Task: estimate the SevenNet-0 (machine-learned potential) result for CeGa2 [P6/mmm].
Answer: formation enthalpy -0.6 eV atom⁻¹
Measurements on it find a formation enthalpy of -213.3 kJ/mol (high-temperature direct synthesis calorimetry).

Task: estimate the DFT (r2SCAN) result for NiAg3 [Cmmm] (remark: doubtful: it includes the strain energy of another functional's geometry).
Answer: formation enthalpy 0.2 eV atom⁻¹

Q: What does DFT (PBEsol) give for PdNi2Si3 [P4mm] (remark: doubtful: it includes the strain energy of another functional's geometry)?
A: The formation enthalpy is -0.5 eV atom⁻¹.

Q: What does MS2 give for Pt2Pd3Ge2Si3 [P3m1] (remark: doubtful: it includes the strain energy of another functional's geometry)?
A: The formation enthalpy is -0.1 eV atom⁻¹.

Q: What does DFT (r2SCAN) give for NbMnCoAl [F-43m]?
A: The formation enthalpy is -0.3 eV atom⁻¹.

Task: estimate the MACE-MPA-0 (machine-learned potential) result for ordered W0.75Mo0.25B2 [P3m1].
Answer: formation enthalpy -0.4 eV atom⁻¹

Q: What does MACE-MPA-0+D3(BJ) (machine-learned potential) give for PbGeSi2O8 [C2]?
A: The formation enthalpy is -2.1 eV atom⁻¹.

Q: What does DFT (PBEsol) give for SrPd2As2 [I4/mmm] (remark: doubtful: it includes the strain energy of another functional's geometry)?
A: The formation enthalpy is -0.8 eV atom⁻¹.

Q: What does PET-OMat-S (machine-learned potential) give for MnFePd6 [P4/mmm]?
A: The formation enthalpy is -0.2 eV atom⁻¹.

Q: What does DFT (PBE) give for Sn2SSe [P4/mmm]?
A: The formation enthalpy is -0.4 eV atom⁻¹.

Task: estimate the rSCAN result for YLaSi2O7 [C2] (remark: doubtful: it includes the strain energy of another functional's geometry).
Answer: formation enthalpy -3.4 eV atom⁻¹

Task: estimate the DFT (PBE) result for GeHfCSn [P3m1] (remark: doubtful: it includes the strain energy of another functional's geometry).
Answer: formation enthalpy 0.5 eV atom⁻¹

Task: estimate the DFT (LDA) result for Mo3NbS8 [P-6m2] (remark: doubtful: it includes the strain energy of another functional's geometry).
Answer: formation enthalpy -1.2 eV atom⁻¹

Task: estimate the AM05 result for ordered TiMoGe1.5Si2.5 [Amm2].
Answer: formation enthalpy -0.5 eV atom⁻¹

Q: What does MS2 give for D019 Zr3Al (remark: doubtful: it includes the strain energy of another functional's geometry)?
A: The formation enthalpy is -0.3 eV atom⁻¹.

Task: estimate the WC result for ordered Ba0.5Sr0.5HfO3 [Pmm2] (remark: doubtful: it includes the strain energy of another functional's geometry).
Answer: formation enthalpy -3.4 eV atom⁻¹